| Compound | Symmetry | Case | Theory | Remark | Result | measured |
|---|---|---|---|---|---|---|
| K$_{2}$NaNbO$_{8}$ | I-42m, no. 121 | - | r²SCAN | - | frequency of the lowest Γ-point optical mode (negative values denote imaginary frequencies) 55.93 cm-1; average high-frequency dielectric constant 2.718; directionally averaged long-wavelength refractive index 1.649; n$_{e}$ − n$_{o}$ -0.002 | - |
| δ-Al$_{3}$Ni$_{2}$ | - | uniaxial [11-20] strain of -3%, laterally clamped | r²SCAN | - | frequency of the lowest Γ-point optical mode (negative values denote imaginary frequencies) 215.4 cm-1 | - |
| Cu$_{2}$CdSiS$_{2}$Te$_{2}$ | C2, no. 5 | - | PET-OMat-S (machine-learned potential) | - | cell volume per atom 23.7 A^3/atom | - |
| MgCaO$_{2}$ | R-3m, no. 166 | (0001) in-plane biaxial strain of -2.4% | r²SCANh | - | computed smallest valence-to-conduction band gap at the same k-point 6.320 eV | - |
| Si$_{5}$C$_{3}$Ge$_{2}$ | I-4m2, no. 119 | - | HSE06 | without LO-TO splitting | top zone-centre optical mode 748 cm-1 | - |
| A15 V$_{3}$Ge | Pm-3n, no. 223 | uniaxial [001] strain of -1.5%, laterally clamped | HSE06 | - | frequency of the lowest Γ-point optical mode (negative values denote imaginary frequencies) 110.8 cm-1 | - |
| AlPOTe$_{2}$Se | P1, no. 1 | - | MACE-MPA-0 (machine-learned potential) | - | formation energy -0.72 eV atom⁻¹ | - |
| Hg5S4Se | I-4 | - | PBEsol | - | cell volume per atom 26.0 A^3/atom | - |
| L21 NbRu$_{2}$Al | - | (001) in-plane biaxial strain of +1.5% | HSE06 | doubtful | computed E$_{gap}$ 0.24 eV | - |
| D022 NbAl$_{3}$ | - | (110) in-plane biaxial strain of -0.8% | PBEsol | without LO-TO splitting | top zone-centre optical mode 374 cm-1 | - |
| BaZnGa$_{2}$Al | I-4m2, no. 119 | -1% uniaxial strain parallel to [001] | HSE03+SOC | - | computed E$_{gap}$ 0.00 eV | - |
| Ni$_{6}$GeAs | P4/mmm, no. 123 | - | rev-vdW-DF2 | - | cell volume per atom 11.3 A^3/atom | - |
| ordered GaP$_{0.2}$As$_{0.8}$ | I-4m2, no. 119 | - | MS1 | - | cell volume per atom 22.5 A^3/atom | - |
| BeCdZn$_{2}$Se$_{4}$ | R3m, no. 160 | - | r²SCAN | - | ε$_{s}$ 9.5 | - |
| TiPtAl$_{5}$ | P4/mmm, no. 123 | - | PBEsol | - | bulk modulus B 121 GPa | - |
| CuAlGaS$_{3}$Br | Cm, no. 8 | +3% shear deformation between [001] and [010] | HSE06 | - | computed E$_{gap}$ 2.47 eV | - |
| LuMn$_{2}$O$_{6}$ | P-31m, no. 162 | - | PBEsol | - | frequency of the lowest Γ-point optical mode (negative values denote imaginary frequencies) 144.1 cm-1 | - |
| h-BN | P6$_{3}$/mmc, no. 194 | - | TASK | - | computed smallest valence-to-conduction band gap at the same k-point 6.306 eV | BN (hexagonal (h-BN), P63/mmc): smallest direct gap 6.4 eV (film, 300 K, photocurrent spectroscopy) |
| In$_{2}$BiSbS$_{2}$ | Cm, no. 8 | -3% uniaxial strain parallel to [010] | LDA | - | computed smallest valence-to-conduction band gap at the same k-point 0.646 eV | - |
| Mo$_{2}$Ag$_{2}$Cu | I4mm, no. 107 | - | revTPSS | - | DOS near E$_{F}$ (about ±0.2 eV) 0.694 states/eV per atom | - |
| CsInRuH$_{6}$ | P312, no. 149 | - | r²SCAN | - | computed E$_{gap}$ 2.46 eV | - |
| TaHfWMo | F-43m, no. 216 | - | AM05 | - | DOS near E$_{F}$ (about ±0.2 eV) 1.112 states/eV per atom; average Fermi velocity 5.688 10⁵ m/s | - |
| ordered ZnS$_{0.8}$Se$_{0.2}$ | R3m, no. 160 | - | PBEsol+D3 | - | electron effective mass 0.16 m₀ | - |
| Ti2Si3 | Fdd2 | - | vdW-DF-cx | - | computed E$_{gap}$ 0.00 eV | - |